First-principles data

γ-Sn3N4 was studied in MS2, where its lattice parameter a equals 9.095 Å. Experimentally, Sn3N4 (Fd-3m) has a = 9.037 Å (powder, neutron diffraction).

antifluorite Na2Se (Fm-3m) was studied in r²SCAN+rVV10, where its formation energy per atom equals -1.25 eV per atom. Experimentally, it has a formation enthalpy of -343.2 kJ/mol.

Within r²SCAN+D3, malayaite (CaSnSiO5) is found to have a high-frequency dielectric constant ε_∞ of 3.21.

Within r²SCAN+rVV10 with independent particles and r²SCAN+rVV10's gap, B3 AlSb (on the r2SCAN+rVV10 structure) is found to have a high-frequency dielectric constant ε_∞ of 10.5. As measured, it has an electronic permittivity of 10.2 (optical dielectric constant).

defect chalcopyrite ZnIn2Te4 was studied in DFT-PBE, where its average volume per atom equals 35.2 Å³/atom.

La4FeSb2S10 (Pbcm) was studied in DFT-PBEsol, where its magnetization M equals 0.24 μB/atom.

Pb2(VO)3(SeO3)5 (Pnma) was studied in r²SCANh, where its lattice parameter a equals 17.001 Å, its b-axis length equals 10.715 Å and its c lattice constant equals 9.041 Å. In experiments on it, a = 17.013, b = 10.71, c = 9.059 Å (293 K, diffraction, on the paper's own axes).

Within DFT-r2SCAN, anglesite (PbSO4) (on the r2SCAN+rVV10 structure) is found to have a high-frequency dielectric constant ε_∞ of 3.57.

Within r²SCAN+D4, GdRh2Si2 (I4/mmm) is found to have an average volume per atom of 16.3 Å³/atom.

Within r²SCAN+D4, perovskite RbMnF3 (Pm-3m) is found to have a formation energy per atom of -3.02 eV per atom.

Within OFR2, AgBiP2Se6 (R-3, No. 148) is found to have an average volume per atom of 25.6 Å³/atom. In the lab, it shows a volume of 25.30 Å³/atom (293 K, diffraction).

the platinum selenide PtSe2 (P-3m1, No. 164) was studied in BLYP (remark: it relaxed far from the starting structure), where its calculated E_g^dir equals 1.41 eV.

MnAl2O4 spinel (Fd-3m, No. 227) was studied in LAK, where its bulk modulus B equals 199 GPa. Experiment gives MnAl2O4 (Fd-3m) a bulk modulus of 200 GPa (single crystal, Brillouin scattering).

Within r²SCANh, Cr3C2 (Pnma) (remark: in its own antiferromagnetic order) is found to have a magnetization M of 0.00 μB/atom.

K2Au2SnS4 (P-1) was studied in r²SCAN+D4, where its lattice parameter a equals 7.292 Å, its b-axis length equals 8.189 Å, its c lattice constant equals 9.100 Å, its lattice angle α equals 72.32 °, its angle β between lattice vectors a and c equals 82.60 ° and its unit-cell parameter γ equals 68.83 °.

orthorhombic K2SO4 was studied in optB88-vdW, where its lattice parameter a equals 7.441 Å, its b-axis length equals 5.733 Å and its c lattice constant equals 10.029 Å. In the lab, it shows a = 7.489, b = 5.763, c = 10.073 Å (powder XRD, on the paper's own axes).

Within PBEsol, at 300 K with vibrations, on the crystal relaxed again in that, Ta4AlC3 (P63/mmc) is found to have an average volume per atom of 12.7 Å³/atom. In experiments on it, the volume is 12.64 Å³/atom (293 K, diffraction).

Within DFT-r2SCAN, Ni2P (P-62m) is found to have a magnetization M of 0.00 μB/atom.

EuPO4 (P21/c, No. 14) was studied in revPBE, where its spin moment at the Eu site equals 6.12 μ_B.

Within revPBE, tolbachite (CuCl2) (C2/m) is found to have a formation energy per atom of -0.53 eV per atom. In experiments on it, the formation enthalpy is -52.3 kcal/mol (298 K).

Within revPBE+D3, Cr2AlC MAX phase is found to have a bulk modulus B of 195 GPa. In the lab, it shows a bulk modulus of 165 GPa (powder, synchrotron X-ray diffraction in diamond-anvil cell).

epsilon-FeSi (P213) was studied in BLYP, where its spin moment at the Fe site equals 0.00 μ_B.

Within HSE06+D3, cubic perovskite BaZrO3 is found to have a calculated E_g^dir of 5.02 eV. Experimentally, BaZrO3 (Pm-3m) has a smallest direct gap of 4.89 eV (cubic perovskite, UV-visible transmittance).

Within G0W0 and the Bethe-Salpeter equation, for the lowest exciton, which may be dark or indirect, alpha-Li3N (on the r2SCAN structure) (remark: estimated for the indirect exciton, with the direct one at 2.34 eV) is found to have a calculated optical gap of 2.13 eV. Experimentally, it has a band gap of 2.2 eV (300 K).

HfB2O5 (P21/c, No. 14) was studied in DFT-r2SCAN, where its c33 equals 462 GPa, its c44 equals 159 GPa and its c66 equals 134 GPa.

Within SCAN, LuMnO3 (P63cm) is found to have a calculated E_g^dir of 1.29 eV. Experiment gives LuMnO3 (P63cm) a smallest direct gap of 1.5 eV (film, direct Tauc plot).

GdB6 (Pm-3m) was studied in DFT-r2SCAN, where its formation energy per atom equals -0.49 eV per atom.

marcasite-type RuAs2 (Pnnm, No. 58) was studied in vdW-DF3-opt2, where its formation energy per atom equals -0.37 eV per atom.

LiOH (P4/nmm, No. 129) was studied in DFT-r2SCAN, where its formation energy per atom equals -1.64 eV per atom. Measurements on LiOH (P4/nmm) find a formation enthalpy of -487.2 kJ/mol (tetragonal, 298 K).

Within BEEF-vdW, the lanthanum copper manganese sulfide La4Cu6MnS10 (P-1, No. 2) is found to have a spin moment at the Mn site of 4.26 μ_B.

Er3Al5O12 (Ia-3d) was studied in AM05, where its longitudinal acoustic velocity (v_L) equals 7.12 km s⁻¹, its speed of sound (shear) equals 4.10 km s⁻¹ and its T_Debye equals 616 K. Experimentally, it has a Debye temperature of 630 K.

intermetallic Re2Al (I4/mmm, No. 139) was studied in DFT-r2SCAN, where its formation energy per atom equals -0.31 eV per atom.